| compound | space group | system | method | remark | result | experiment |
|---|---|---|---|---|---|---|
| TiNbRu4IrAl3 | Amm2, #38 | -1.5% biaxial strain in the (100) plane | r2SCAN | - | volume 13.9 Å³/atom | - |
| KFeSSe | Cc | +3.6% biaxial strain in the (001) plane | WC | not the ground state | net magnetic moment 0.67 μB/atom | - |
| geikielite (MgTiO3) | R-3, #148 | at 6 GPa | PET-OMAD-S+D3(BJ) (machine-learned potential) | - | volume 9.7 Å³/atom | MgTiO3 (R-3) at ambient pressure: volume = 10.25 Å³/atom (diffraction) |
| Mg2AuAg | Fm-3m, #225 | +3% biaxial strain in the (111) plane | r²SCAN+rVV10 | - | computed band gap 0.00 eV | - |